Simulation summary

TPSS run on IrCoNiSi6 in I4mm finished: density of states within about 0.2 eV of the Fermi energy = 0.283 states/eV per atom
r2SCAN meta-GGA run on Zr₂CaBaO₆ in P4/mmm, no. 123 finished: volume = 14.4 Å³/atom
MACE-MPA-0 (machine-learned potential) run on BiPbAu₄ in F4̄3m, no. 216 finished: polycrystalline shear modulus in the Voigt-Reuss-Hill approximation = 13.76 GPa, Hill Young's modulus E_H = 39.06 GPa, elastic stiffness constant C11 = 92.60 GPa, elastic stiffness constant C12 = 74.50 GPa, elastic stiffness constant C44 = 18.23 GPa, polycrystalline Poisson's ratio ν (Hill average) = 0.419
revPBE run on ZrNF in P42/mmc finished: energy per atom referenced to the F4̄3m atomic arrangement = 276.3 meV per atom
HSE06 hybrid DFT run on SrPbTi2O6 in I-42m, on the lattice of SrCaTi2O6 finished: calculated E_gap = 2.98 eV [lab value: Pb0.5Sr0.5TiO3 (alloy): optical gap = 3.55 eV (film)]
DFT (PBEsol) run on BaCaAu2Si2 in Pmm2, -4.5% uniaxial strain along [001], other dimensions held finished: density of states within about 0.2 eV of the Fermi energy = 0.559 states/eV per atom, axial stress under uniaxial loading (tensile positive) = -6.606 GPa
GFN1-xTB (tight binding) run on boron phosphide in P6₃/mmc, no. 194 finished: volume = 15.7 Å³/atom [lab value: BP (F-43m): volume = 11.68 Å³/atom (diffraction)]
DFT (PBEsol) run on niobium phosphide in I4₁md, no. 109, (001) biaxial strain, ε = -1% finished: volume = 15.4 Å³/atom
r2SCAN meta-GGA run on NbRuCN in P6̄m2, no. 187 finished: calculated E_gap = 0.00 eV
DFT (PBE) run on Pb₄CoKRb₂ in Pmmn, no. 59 finished: highest spin moment of any atom = 1.440 μB
HSE06@PBE run on SnCdF₆ in R3̄, no. 148 finished: calculated E_gap = 5.91 eV
SevenNet-l3i5 (machine-learned potential) run on Al₂GaYN₄ in P4̄2m, no. 111 finished: polycrystalline shear modulus in the Voigt-Reuss-Hill approximation = 52.79 GPa, Hill Young's modulus E_H = 141.9 GPa, elastic stiffness constant C11 = 196.5 GPa, elastic stiffness constant C12 = 126.3 GPa, elastic stiffness constant C13 = 128.5 GPa, elastic stiffness constant C33 = 208.3 GPa
DFT (PBEsol) run on YNaAsBr in P4/mmm, no. 123 (remark: doubtful) finished: density of states within about 0.2 eV of the Fermi energy = 0.032 states/eV per atom
DFT (PBE) run on Ti₄LaSr₂NaO₁₂ in P4̄2m, no. 111, (001) biaxial strain, ε = +0.8% finished: energy relative to the unstrained structure = 1.291 meV per atom, mean biaxial stress (tension positive) = 2.369 GPa
DFT (PBE) run on Ag3NbSe4 in P-43m finished: volume = 30.6 Å³/atom
GFN1-xTB (tight binding) run on Ga₄CdMgO₈ in F4̄3m, no. 216, (001) biaxial strain, ε = -1% finished: volume = 11.5 Å³/atom
DFT (PBEsol) run on MoHf₃N₄ in Cmmm, no. 65 finished: volume = 11.0 Å³/atom
revPBE run on CrV₃O₈ in Cmmm, no. 65, (001) biaxial strain, ε = +1% finished: net magnetic moment μ = 0.42 Bohr magnetons per atom
r²SCAN+rVV10 run on ordered W₀.₅Mo₀.₅S₂ in P6̄m2, no. 187 (remark: doubtful) finished: electron effective mass = 0.65 m_0
PET-OMAD-S (machine-learned potential) run on rock-salt GeS in Fm-3m finished: polycrystalline shear modulus in the Voigt-Reuss-Hill approximation = 36.77 GPa, Hill Young's modulus E_H = 93.81 GPa, elastic stiffness constant C11 = 180.8 GPa, elastic stiffness constant C12 = 14.10 GPa, elastic stiffness constant C44 = 19.72 GPa
revPBE run on Ga₂CaP₂ in P6₃/mmc, no. 194, (0001) biaxial strain, ε = +2.4% finished: energy relative to the unstrained structure = 10.41 meV per atom, mean biaxial stress (tension positive) = 3.050 GPa
PBE0+D3(BJ)-ATM run on ordered Sn₀.₂Si₀.₈C in R3m, no. 160, at p = 6 GPa finished: calculated E_gap = 2.56 eV
DFT (PBE) run on FeRuTe₂Se₂ in P2/m, no. 10, under biaxial strain of +1.5% in the (100) plane, other dimensions fixed (remark: doubtful) finished: lowest optical phonon frequency at Γ (imaginary shown as negative) = 106.8 cm-1
DFT (PBEsol) run on Pt₆FeMn in P4/mmm, no. 123 finished: volume = 14.4 Å³/atom